DFT results

GW (G₀W₀@PBEsol) predicts that Mg<sub>4</sub>STe<sub>3</sub> (P-4m2) has a computed band gap of 3.19 eV.
HSE06@PBE predicts that the zirconium tungsten oxide ZrWO<sub>5</sub> (Pmm2) (under 20 GPa) has a computed band gap of 2.22 eV.
HSE06@PBE predicts that Al<sub>3</sub>PAs<sub>2</sub> (Imm2) (-1% [010] uniaxial strain) has a computed band gap of 2.05 eV.
HSE06@PBE predicts that Cs<sub>2</sub>SnBr<sub>3</sub>I<sub>3</sub> (Fmm2) (+1.5% [001]/[010] shear strain) has a computed band gap of 1.07 eV. In experiments on unstrained Cs2SnBr3I3 (cubic, Fm-3m), the band gap is 1.43 eV.
DFT (PBEsol) gives Al<sub>5</sub>InN<sub>4</sub>As<sub>2</sub> (Cm) (-2.4% [001] uniaxial strain) a computed band gap of 0.00 eV.
DFT (PBEsol) gives the zirconium iodide ZrI<sub>4</sub> (C2/c) (-2.25% (001) biaxial strain, out-of-plane dimension fixed) a computed band gap of 1.39 eV.
DFT (r2SCAN) gives the zinc oxide ZnO (+1.8% [0001]/[11-20] shear strain) a computed band gap of 1.15 eV. In the lab, unstrained ZnO (wurtzite, P63mc) shows a band gap of 3.37 eV (bulk).
PBE0@PBE gives MgZnSi2O6 (Cm) (+2% uniaxial strain along [010]) a computed band gap of 6.30 eV.
DFT (r2SCAN) gives beta-Si<sub>3</sub>N<sub>4</sub> (P6<sub>3</sub>/m) a computed band gap of 4.99 eV. As measured, Si3N4 (amorphous) has a band gap of 5.0 eV (approximate value).
DFT (PBE) predicts that BaCuTeF (P4/nmm) has a computed band gap of 1.00 eV. Measurements on it find a band gap of 2.3 eV (P4/nmm, 298 K, bulk).
hybrid DFT (HSE06) predicts that LaLuF6 (P2/m) (on the lattice of YLuF6) has a computed band gap of 8.83 eV.
PBEsol+D3(BJ) gives MgCdSeTe (P3m1) a computed band gap of 0.76 eV.
DFT (PBE) predicts that intermetallic TiAl (P-6m2) (under 4 GPa) has a computed band gap of 0.00 eV. When TiAl (phase not stated) at ambient pressure is measured, the band gap is 0 eV (metallic, no gap).
DFT (PBE) predicts that SnGe<sub>7</sub>Si<sub>2</sub> (R3m) (-2% isotropic strain within the (0001) plane) has a computed band gap of 0.00 eV.
HSE06@PBE predicts that Bi<sub>3</sub>SbSTe<sub>5</sub> (P1) (+2.25% [010]/[100] shear strain) has a computed band gap of 0.59 eV.
DFT (PBEsol) predicts that the scandium indium nitride ScInN<sub>2</sub> (P3m1) has a computed band gap of 1.30 eV.
WC+SOC gives intermetallic CuPdSn (I4/mmm) a computed band gap of 0.00 eV.
HSE06@PBE gives SnSi<sub>5</sub>Ge<sub>6</sub> (P-4m2) (+2.25% [110]/[001] shear strain) a computed band gap of 0.79 eV.
hybrid DFT (HSE06) predicts that PbCaZrSnO<sub>6</sub> (F-43m) has a computed band gap of 4.76 eV.
DFT (PBEsol) predicts that the lanthanum cerium hydride LaCeH<sub>6</sub> (R-3m) (-2.4% isotropic strain within the (11-20) plane) has a computed band gap of 0.00 eV.
GW (G₀W₀@PBEsol) gives the magnesium oxide MgO (P4/mmm) a computed band gap of 3.77 eV. As measured, MgO (Fm-3m) has a band gap of 7.77 eV (reflectance).
PBE0@PBE predicts that LiAsF6 (R-3) has a computed band gap of 8.36 eV.
DFT (PBE) gives the hafnium zirconium titanium nitride HfZr<sub>3</sub>Ti<sub>2</sub>N<sub>6</sub> (P-3m1) a computed band gap of 0.00 eV.
hybrid DFT (HSE06) gives Hf<sub>2</sub>N<sub>2</sub>S (P-3m1) a computed band gap of 1.46 eV.
r2SCAN+rVV10 predicts that Pb<sub>3</sub>CGe<sub>2</sub> (I-4m2) has a computed band gap of 0.00 eV.
MS2 gives the lutetium tantalum oxide LuTaO<sub>4</sub> (P-4m2) a computed band gap of 2.26 eV.
HSEsol predicts that the gallium aluminum arsenide Ga<sub>3</sub>AlAs<sub>4</sub> (P3m1) (under 2 GPa) has a computed band gap of 1.32 eV. In experiments on Ga0.75Al0.25As (alloy, F-43m), the band gap is 1.81 eV (film, 300 K, direct, reflectivity).
rVV10 predicts that the palladium tantalum niobium selenide PdTaNbSe<sub>6</sub> (Cm) (-1.5% isotropic strain within the (001) plane) has a computed band gap of 0.00 eV.
HSE06@PBE predicts that SrH4O3 (Pmc21) (+1.6% biaxial strain in the (100) plane) has a computed band gap of 6.23 eV.
HSE03 gives Mg<sub>2</sub>SSe (P-4m2) a computed band gap of 3.63 eV.
DFT (PBE) predicts that MgZnTe2 (R3m) (at 1 GPa) has a computed band gap of 1.50 eV.
SCAN predicts that the indium gallium aluminum phosphide In<sub>2</sub>Ga<sub>3</sub>AlP<sub>6</sub> (Cm) has a computed band gap of 1.38 eV.